First-principles data

| crystal | space group | case | experiment | method | remark | result |
|---|---|---|---|---|---|---|
| CoPtAs | F-43m, no. 216 | - | - | PET-OMat-S (machine-learned potential) | - | volume 15 Å³/atom |
| La2CdPtO6 | R-3, no. 148 | uniaxially strained by +2.4% along [1-100], zero transverse strain | - | PBEsol | - | energy relative to the unstrained cell 4.776 meV/atom; uniaxial stress, positive in tension 4.916 GPa |
| Co2Ni2Cu3 | Imm2, no. 44 | -1% [001] uniaxial strain | - | HSE06 | - | theoretical band gap 0.0 eV |
| Cd3Zn3SSe5 | Cm, no. 8 | - | - | PBEsol | - | mean electron mass 0.08 m_e |
| WFe4 | I4/m, no. 87 | - | - | r²SCAN+rVV10 | doubtful | energy of formation 0.6 eV/atom |
| Ir3PtAl4 | R-3m, no. 166 | - | - | HSE06 | - | theoretical band gap 0.0 eV |
| C5H5ClIN | P21/m, no. 11 | - | volume 14.63 Å³/atom (295 K, diffraction) | r²SCAN+D3(BJ) | - | volume 14 Å³/atom |
| Zr3Ti2Si3 | Cmcm, no. 63 | (100)-plane biaxial strain: -1% | - | r2SCAN | - | volume 18 Å³/atom |